DFT results

* hexagonal CrN$_{3}$H$_{6}$ in P6$_{3}$/m: r2SCAN+rVV10 energy of formation -0.46 eV/atom
* hexagonal TiMgBaO$_{4}$ in P6$_{3}$: r2SCAN energy of formation -3.19 eV/atom
* GdY2As2 in R-3m: r2SCAN net moment 0.00 μB/atom
* orthorhombic Pd$_{4}$NaP$_{2}$ in Cmmm: PBEsol energy of formation -0.54 eV/atom
* BaNdV2O6 in Fm-3m, no spin: PBE density 6.69 g/cm³, states at Fermi level 0.45 per eV per atom
* orthorhombic MnTlCl$_{3}$ in Pnma: r2SCAN+U+rVV10 density 4.92 g/cm³, energy above competing phases 9 meV/atom; vs experiment: MnTlCl3 (phase not stated): density 4.76 g/cm³ (immersion in toluene)
* MnI2·2H2O in Immm: r2SCAN+rVV10 density 3.82 g/cm³, cohesive energy 3.35 eV/atom
* orthorhombic SnO$_{2}$ in Imm2: r2SCAN volume 12.0 Å³/atom; vs experiment: SnO2 (P42/mnm): volume 11.97 Å³/atom (diffraction)
* tetragonal InCsBr$_{3}$ in I4/m: HSE06 theoretical least direct gap 1.96 eV
* monoclinic Zn$_{2}$P$_{2}$S$_{6}$ in C2/m: r2SCAN bulk modulus 26 GPa
* monoclinic CuF2 in P21/c: PBEsol density 4.90 g/cm³; vs experiment: density 4.85 g/cm³
* cubic InNi$_{4}$Tm in F-43m: PBEsol volume 13.7 Å³/atom; vs experiment: volume 14.25 Å³/atom (diffraction)
* hexagonal Tc$_{4}$MoN$_{3}$ in P-6m2: PBEsol (remark: metallic, and in good metals electrons carry most of the heat) Debye mean of the sound speeds 4.76 km/s, highest sound speed in any direction 8.08 km/s, lowest sound speed in any direction 3.97 km/s, acoustic impedance of a polycrystal 79.8 MRayl, least lattice thermal conductivity at 300 K by Cahill's model 1.42 W/(m K)
* scheelite-type KIO$_{4}$: r2SCAN+rVV10 theoretical band gap 3.08 eV
* tetragonal TiGdGe in I4/mmm: r2SCAN volume 21.5 Å³/atom; vs experiment: volume 21.43 Å³/atom (diffraction)
* NbF4 in I4/mmm: r2SCAN+rVV10 energy of formation -3.25 eV/atom
* Li5AlS4 in P21/m: r2SCAN density 1.89 g/cm³, energy above competing phases 9 meV/atom, cohesive energy 3.82 eV/atom
* tetragonal Cr$_{2}$SiO$_{4}$ in I-42m: r2SCAN+U energy of formation -2.31 eV/atom
* tetragonal Mn$_{4}$MgSe$_{5}$ in I-4: r2SCAN+rVV10 density 4.26 g/cm³, energy above competing phases 30 meV/atom, cohesive energy 3.93 eV/atom
* orthorhombic CuZr$_{5}$P$_{3}$ in Amm2: r2SCAN volume 17.4 Å³/atom
* orthorhombic CoLi$_{2}$F$_{4}$ in Cmmm: r2SCAN+rVV10 density 3.48 g/cm³, energy above competing phases 85 meV/atom, cohesive energy 4.40 eV/atom
* Cu2SeO4 in I-42d, no spin: r2SCAN density 3.17 g/cm³, cohesive energy 3.53 eV/atom
* orthorhombic GaAgSeS in I2$_{1}$2$_{1}$2$_{1}$: PBE volume 23.8 Å³/atom
* cubic Mg$_{2}$SiS$_{4}$ in Fd-3m: HSE06 theoretical band gap 2.23 eV
* monoclinic AgBr in C2/m: HSE06 net moment 0.00 μB/atom
* orthorhombic CoF$_{3}$ in Ccce: r2SCAN+U density 3.83 g/cm³, energy above competing phases 5 meV/atom; vs experiment: CoF3 (hexagonal, R-3c): density 3.88 g/cm³
* rhombohedral ZnFe$_{3}$Mn$_{2}$Ge$_{2}$ in R3m: PBE volume 12.3 Å³/atom
* CaNi5Si3 in Cmcm: r2SCAN energy of formation -0.60 eV/atom
* hexagonal Nb$_{2}$ZrRhSe$_{6}$ in P6$_{3}$22: r2SCAN energy of formation -1.03 eV/atom
* monoclinic PdMnNa$_{2}$F$_{6}$ in P2$_{1}$/c: r2SCAN+U theoretical least direct gap 1.66 eV
* monoclinic TiLiNaO$_{3}$ in C2: HSE06 theoretical band gap 4.94 eV
* orthorhombic PdRb$_{2}$Sb$_{2}$ in Cmcm: r2SCAN+rVV10 volume 34.7 Å³/atom